Calculated properties

BaPa2O6 (Immm) by r2SCAN meta-GGA -> D_calc 8.95 g/cc, atomisation energy per atom 7.22 eV per atom
Ag2BaS4Sn (I-42m) by HSE06 hybrid DFT -> theoretical energy band gap 1.30 eV; vs experimental value: Ag2BaS4Sn (I222): band gap = 1.77 eV (powder, UV-Vis-NIR diffuse reflectance)